{"compound": "zircon DyVO4", "method": "RPBE", "cell volume per atom [Å³ per atom]": 14.0, "measured": "volume = 13.42 Å³/atom (diffraction)"}
{"compound": "α-AgGaO2", "space_group": "R-3m, rhombohedral", "method": "MS2", "cell volume per atom [Å³ per atom]": 12.0, "measured": "AgGaO2 (Pna21): volume = 13.59 Å³/atom (293 K, diffraction)"}
{"compound": "alpha-MnAs", "space_group": "P63/mmc", "method": "optB86b-vdW", "lattice parameter a [Å]": 3.611, "length of lattice vector c [Å]": 5.468, "measured": "a = 3.72, c = 5.71 Å (NiAs type (B8))"}
{"compound": "tetragonal BiOCl", "space_group": "P4/nmm, tetragonal", "method": "revTPSS", "E_f [eV/atom]": -1.33, "measured": "formation enthalpy = -366.9 kJ/mol, or -1.268 eV/atom (298.15 K)"}
{"compound": "chalcopyrite CdSnP2", "space_group": "I-42d, tetragonal", "system": "lattice parameters and atomic positions from r2SCAN+rVV10", "method": "CAM-B3LYP", "theoretical Eg [eV]": 3.50, "measured": "band gap = 1.16 eV (300 K, reflectance spectra)"}
{"compound": "monoclinic B2S3", "method": "DFT (PBEsol)", "E_f [eV/atom]": -0.39, "measured": "formation enthalpy = -252.3 kJ/mol (monoclinic, 298 K)"}
{"compound": "cubic Co3O4", "space_group": "Fd-3m, cubic", "method": "r²SCAN+rVV10", "remark": "the highest polar mode's", "Γ-point TO mode frequency [cm⁻¹]": 661}
{"compound": "cubic ZnCr2O4", "space_group": "Fd-3m, cubic", "method": "HSEsol", "remark": "of the electrons alone, at long wavelengths", "refractive index n": 2.10, "birefringence Δn": 0.000}